Computed values

Experimentally, NaPF6 (Fm-3m) has a volume of 13.79 Å³/atom (diffraction). At the PBEsol level, NaPF$_{6}$ in Fm$\bar{3}$m, no. 225 shows a volume of 14.9 Å³ per atom.
In experiments on Mg0.5Zn0.5O (alloy, P63mc), the band gap is 4.5 eV (film). At the PBE0@PBE level, the (001) facet of ordered Mg$_{0.5}$Zn$_{0.5}$O in I4$_{1}$/amd, no. 141 (8.5 Å thick film) shows a calculated smallest direct gap of 5.107 eV.
According to r²SCAN, C substituting for N in rock-salt ZrN in Fm-3m (1 in 16) has a lattice constant a of 4.594 Å, a mean distance from the doped site to its 6 nearest neighbours of 2.280 Å and a change in volume per atom of 0.514 %.
According to PBEsol, the (110) facet of TaNbW$_{3}$ in I4mm, no. 107 (9.1 Å thick film) has a density of states within about 0.2 eV of the Fermi level of 0.774 states/eV per atom.
At the r²SCAN level, Sb substituting for Si in SrSi2 in P-3m1 (1 in 18) (remark: doubtful: it includes the strain energy of another functional's geometry) shows a substitution energy of 0.46 eV.
According to PBEsol, a neutral bromine vacancy in Hg$_{3}$Te$_{2}$Br$_{2}$ in I2$_{1}$3, no. 199 (28-atom host supercell, chemical potentials taken from the elemental phases) has a formation energy of 1.90 eV.
According to r²SCAN, neutral antisite titanium on the ruthenium sublattice (next to 2 Nb and 6 Ti) in Ti$_{5}$NbRu$_{6}$ in I4/mmm, no. 139 (24-atom host supercell, chemical potentials taken from the elemental phases) has a formation energy of 1.32 eV.
At the PBE level, the (10$\bar{1}$0) facet of HfW$_{5}$N$_{6}$ in P$\bar{3}$1m, no. 162 (4.3 Å thick film) shows a density of states within about 0.2 eV of the Fermi level of 0.762 states/eV per atom.
At the PBE level, Ga substituting for Al in ZrNiAl in P-62m (16.7% Ga) shows a lattice constant a of 6.893 Å, a lattice constant c of 3.511 Å, a mean distance from the doped site to its 12 nearest neighbours of 2.847 Å and a change in volume per atom of -0.272 %.
According to PBEsol, the (100) surface of Fe3Co in Pmma (4.0 Å film) has a work function of 4.83 eV.
According to PET-MAD-S 1.6+D3(BJ) (machine-learned potential), the (100) facet of Li$_{2}$CaSiO$_{4}$ in I$\bar{4}$2m, no. 121 (7.6 Å thick film) has a surface energy of 1.42 J/m².
At the LDA level, ordered Sn$_{0.25}$Ge$_{0.75}$I$_{2}$ in R$\bar{3}$m, no. 166 shows a calculated band gap of 1.66 eV.